- Zn2CdO3 (space group Imm2, No. 44): HSE06@PBE computed E_gap 1.66 eV
- NbZrTi2Si4 (space group Pmmm), +0.8% uniaxial strain along [001]: DFT (PBEsol) computed E_gap 0.00 eV
- PdCs2I2F4 (space group C2/m, No. 12), biaxially strained by +2.4% in the (010) plane, cell otherwise fixed: GLLB-SC computed E_gap 1.87 eV
- AuO2 (space group Cmcm, No. 63): optB86b-vdW computed E_gap 0.00 eV
- Sn2AsBr (space group Pmn21, No. 31), (010) biaxial strain, ε = +1%: rev-vdW-DF2 computed E_gap 0.35 eV
- HgPbSSe (space group P3m1): AM05 computed E_gap 0.33 eV
- Ag2ZrBaSb4 (space group P4mm, No. 99): r2SCAN meta-GGA computed E_gap 0.00 eV
- ZrTe5 (space group Cmcm): DFT-LDA computed E_gap 0.00 eV [experiment: band gap 0.01 eV (orthorhombic Cmcm, single crystal, 2 K, magneto-optical transmission)]
- Co2Ni3Si10 (space group I4/mmm), -2.25% biaxial strain in the (001) plane, other dimensions held: r2SCAN meta-GGA computed E_gap 0.00 eV
- CoCdO2 (space group R-3m, No. 166), (11-20) biaxial strain, ε = -3.6%: r2SCAN meta-GGA computed E_gap 0.00 eV
- ZrS2 (space group Pca21, No. 29): HSE06@PBE computed E_gap 1.89 eV [experiment: ZrS2 (C6, P-3m1): band gap 1.68 eV (indirect)]
- Sn3HfS8 (space group P-4m2, No. 115), at a pressure of 3 GPa: r²SCAN+D3(BJ) computed E_gap 0.00 eV
- CoRh (space group Pm-3m, No. 221): r2SCAN meta-GGA computed E_gap 0.00 eV
- KCaZrTaO6 (space group F-43m), at 8 GPa: DFT (PBE) computed E_gap 2.84 eV
- TaScP2 (space group P-3m1, No. 164), (0001) biaxial strain, ε = +3%: DFT (PBEsol) computed E_gap 0.00 eV
- Fe2Mn (space group P-3m1, No. 164), (10-10) biaxial strain, ε = +0.75%: revTPSS computed E_gap 0.00 eV
- ordered Zr0.5Ti0.5GeS4 (space group Immm, No. 71): LDA+SOC computed E_gap 0.00 eV
- MgSO4 (space group Cmcm), -1.5% biaxial strain in the (001) plane: DFT-LDA computed E_gap 5.90 eV
- Sn3GeO8 (space group R-3): r2SCAN meta-GGA computed E_gap 1.13 eV
- NaLiMn3O6 (space group C2): DFT (PBEsol) computed E_gap 0.24 eV
- In2GaAl3N6 (space group Cm): DFT-LDA computed E_gap 1.79 eV
- CdSnSTe (space group R3m, No. 160): DFT-LDA computed E_gap 0.00 eV
- MgZn2O3 (space group Cmc21): PBE0@PBE computed E_gap 4.04 eV [experiment: MgZn2O3 (alloy, P63mc): band gap 3.99 eV (film, optical transmission)]
- Pt4Ni2Ge2Si (space group Amm2), -3% biaxial strain in the (001) plane: DFT (PBEsol) computed E_gap 0.00 eV